First-principles data

We ran DFT-r2SCAN on K3ReO5 (space group P3_121) and found that its hole self-trapping energy is 1.53 eV and its depth of the self-trapped hole's level is 3.14 eV.
We ran r2SCAN+rVV10 on Ni3CoTe8 (space group P-3m1) and found that its shear modulus is 25 GPa and its Young's modulus is 66 GPa.
When Ti2NbIn2N2 (space group R3m) is calculated with DFT-r2SCAN, the formation energy is -1.05 eV/atom.
We ran r2SCAN+rVV10 on Sc18Sn4N17 (space group R-3m) and found that its magnetic moment is 0.00 μB/atom.
We ran DFT-r2SCAN on the (100) ScGa3O6 surface (space group P2_1/m) (alternative slab cut) and found that its surface energy is 0.73 J/m2.
When VCr4 (space group I4/m) is calculated with DFT-r2SCAN, the volume is 12.9 Å³/atom.
We ran DFT-r2SCAN on Na2WO4 (space group Fd-3m) and found that its density is 5.20 g/cm³, its energy above competing phases is -78 meV/atom and its cohesive energy is 5.41 eV/atom.
When beryllium dichloride (space group R3m) is calculated with r2SCAN+rVV10, the magnetic moment is 0.00 μB/atom.
We ran r2SCAN+rVV10 on Pb2MgZn7Sn2O8 (space group P1) and found that its volume is 15.5 Å³/atom.
We ran DFT-r2SCAN on Ta3NbMn4Co8Sb8 (space group C2) and found that its shear modulus is 73 GPa and its Young's modulus is 188 GPa.
When GaTeCl (space group Pnnm) is calculated with DFT-HSE06, the calculated least direct gap is 3.16 eV.
We ran a learned potential (on structures that it relaxed and DFT didn't) on CrO(PO4) (space group P4/n) (ion: H, by: interstitial, directions: 3) and found that its migration barrier for interstitial H in all three directions, by a learned potential is 0.22 eV.
Measurements on NaCuSe (P4/nmm) find a volume of 19.11 Å³/atom (diffraction). We ran DFT-r2SCAN on NaCuSe (space group P4/nmm) and found that its volume is 18.7 Å³/atom.
We ran DFT-r2SCAN on Ti2TaAu3C2 (space group R-3m) and found that its shear modulus is 79 GPa and its Young's modulus is 207 GPa.
We ran DFT-r2SCAN on the (011) TlIn18Sb5S36 surface (space group Pm) and found that its surface energy is 0.25 J/m2.
When BePo (space group P63mc) is calculated with DFT-HSE06, the calculated band gap is 2.38 eV.
When the (001) Ba2Ta2O7 surface (space group Immm) is calculated with DFT-r2SCAN, the ionization potential is 4.66 eV.
We ran DFT-r2SCAN on CsTa14Nb4W16S4 (space group P4/mmm) (remark: the magnetic order is undecided) and found that its largest atomic moment is 0.13 μB, its magnetisation is 0.02 T, its size of the spin polarisation at Fermi level is 8 % and its lead of parallel spins over the best other order is 0.0 meV per magnetic atom.
When Ca4Ga6O12(O2) (space group Cmc21) is calculated with DFT-HSE06, the magnetic moment is 0.00 μB/atom.
When Si9P4S12 (space group I-43m) is calculated with DFT-r2SCAN, the formation energy is -0.59 eV/atom.
We ran r2SCAN+rVV10 on CuInAs2O4BrF (space group P-1) and found that its bulk modulus is 31 GPa.
When the (01-12) surface of Zr2PO2 (space group P-3m1) is calculated with DFT-r2SCAN, the work function is 2.85 eV.
We ran DFT-HSE06 on zinc hexafluorostannate (space group Fm-3m) and found that its calculated band gap is 6.04 eV.
When NaAlSnP2 (space group P3m1) is calculated with r2SCAN+rVV10, the volume is 24.6 Å³/atom.